DFT results

According to PBEsol+DMFT, a (110)-oriented surface of tetragonal ScRuIn in I4mm (4.7 Å thick film) has a theoretical electronic band gap of 0.00 eV.

According to HSE12s, a neutral Y-site vacancy (site 1 of 3) in monoclinic Y5ScSb6 in C2/m (36-atom supercell) has a DOS within ~0.4 eV of E_F of 0.218 states/eV per atom.

According to PBEsol, a neutral Al-on-Zn antisite in Ti2ZnAl3 in P63/mmc (36-atom cell) has a DOS within ~0.4 eV of E_F of 0.645 states/eV per atom.

At the r2SCAN level, triclinic RbK3Sn2I12 in P1 shows a formation enthalpy of -1.16 eV per atom.

At the PBEsol level, K2LiHgF6 in Fm-3m shows a formation enthalpy of -2.17 eV per atom.

According to optB88-vdW, Pt substituting for Cu in CsCu3O2 in P-3m1 (5.56% Pt) (remark: doubtful: the moment doesn't fit the electron count, so bands are partly filled on this k-mesh) has a theoretical largest gap near E_F of 1.294 eV and a theoretical gap between the highest occupied and lowest unoccupied levels of 0.000 eV.

According to r2SCAN, the neutral O interstitial in monoclinic Sc2InHf2N5 in C2/m (30-atom supercell) has a DOS within ~0.4 eV of E_F of 0.188 states/eV per atom.

According to PET-OMAD-S (machine-learned potential), orthorhombic Ba3SrSeTe3 in Amm2 has a modulus of rigidity (Hill average) of 18.25 GPa, a VRH Young's modulus of 46.33 GPa, a maximum zone-centre vibrational frequency of the computational cell of 127.5 cm^-1, a ΔE_mix vs. Cmmm Ba4SeTe3 and Cmmm Sr4SeTe3 of 12.69 meV atom⁻¹, a Poisson's ratio (Hill) of 0.270 and a polycrystalline longitudinal elastic wave velocity v_l of 3.354 km/s.

According to r2SCAN, a (11-20)-oriented surface of trigonal Ta2CN in P3m1 (8.1 Å thick film) has a DOS within ~0.2 eV of E_F of 0.329 states/eV per atom.

According to r2SCAN, monoclinic Hg2MgZn7Se2Te8 in Cm has a CBM effective mass of 0.10 m_0.

At the r2SCAN level, a neutral native Ag interstitial in tetragonal KAgF4 in I4/mcm (24-atom supercell) shows a M_tot per cell of 1 Bohr magnetons and a largest single-site spin moment (m_max) of 0.147 Bohr magnetons.

At the r2SCAN level, the (110) surface of TiCo2Ge in Fm-3m (4.1 Å film) (remark: doubtful) shows a surface energy σ of 2.11 J/m².

At the SOGGA level, orthorhombic CaSnCd2O4 in Pmm2 (remark: doubtful: it relaxed to a cell whose proportions differ from the given one's by over 8%) shows a volume per atom of 17.2 Å^3/atom.

In the lab, undoped Li2HfTeO6 (R3) shows a band gap of 3.98 eV (powder). According to B1WC, S substituting for O (4-fold site) in Li2HfTeO6 in R3 (1 in 24) has a theoretical largest gap near E_F of 3.402 eV and a theoretical gap between the highest occupied and lowest unoccupied levels of 3.402 eV.

According to r2SCAN+rVV10+SOC, a (11-20)-oriented surface of hexagonal SrCuBi in P-6m2 (9.1 Å thick film) (remark: doubtful: the gap is so narrow that the bands may be crossed or inverted) has a theoretical electronic band gap of 0.11 eV.

According to MACE-MPA-0 (machine-learned potential), a neutral Ag-site vacancy (next to 6 Ag and 6 Cu) in orthorhombic Ag6Cu5Al in Amm2 (vs. pure elements, 36 atoms/cell) has a formation energy E_f of 0.84 eV.